DFT results

GGA-PBE gives Cu4SnIn (space group F-43m) (at 8 GPa) (remark: doubtful) a density of states within about 0.2 eV of the Fermi energy of 0.234 states/eV per atom.

GGA-PBEsol predicts that TaGe2 (space group I4/mmm) (at 3 GPa) has a calculated energy gap of 0.00 eV. In experiments on TaGe2 (phase not stated) at ambient pressure, the band gap is 0 eV (metallic, no gap).

EAM (force field) predicts that hexagonal Co6WTa (space group P-6m2) (ε_biax = -2% in the (10-10) plane) has an E_strain of -3.370 meV/atom and a half-trace of the in-plane stress tensor (compression negative) of 0.435 GPa.

GGA-PBE gives high-temperature clinoenstatite (MgSiO3) a volume per atom of 11.1 Å3/atom. When MgSiO3 (Pbca) is measured, the volume is 10.39 Å³/atom (diffraction).